Computed values

| Formula | Space group | Case | Functional | Remark | Result | experiment |
|---|---|---|---|---|---|---|
| Y2TaNbO8 | P2 | - | MACE-MPA-0+D3(BJ) (machine-learned potential) | without LO-TO splitting | maximum zone-center phonon frequency (no LO-TO splitting) 776 1/cm | - |
| orthorhombic PbSnSSe | Pmm2 | (001) in-plane biaxial strain of -0.75% | PBE | - | strain energy Es 1.047 meV per atom; ⟨σ∥⟩ (tension positive) -0.693 GPa | - |
| cubic perovskite KSnI3 | Pm-3m | - | PBE0 | - | calculated Eg^dir 1.153 eV | - |
| monoclinic VNbO4 | P21 | +3% uniaxial deformation along [100], cell otherwise fixed | PBEsol | - | avg. NN distance rNN 1.995 Å; d_min(Nb–first shell) 1.989 Å; longest Nb bond length in the first coordination shell 2.016 Å | - |
| rhombohedral Y2O3 | R-3c | - | PBE0@PBE | - | calculated VBM–CBM gap 6.92 eV | Y2O3 (Ia-3): band gap = 5.6 eV (approximate value) |
| monoclinic ordered Ga1.5Al0.5O3 | Cm | (010) in-plane biaxial strain of -0.75% | HSE06@PBE | - | calculated VBM–CBM gap 4.63 eV | Ga1.5Al0.5O3 (alloy, monoclinic beta, C2/m): band gap = 5.15 eV (film, XPS energy loss onset) |
| tetragonal MoRuN | I-4m2 | under an applied pressure of 12 GPa | PBE | - | mean atomic volume 11.4 Å^3/atom | - |
| MgCdZn2S4 | Amm2 | - | PBE | - | orientationally averaged effective hole mass (harmonic average) 0.529 mₑ | - |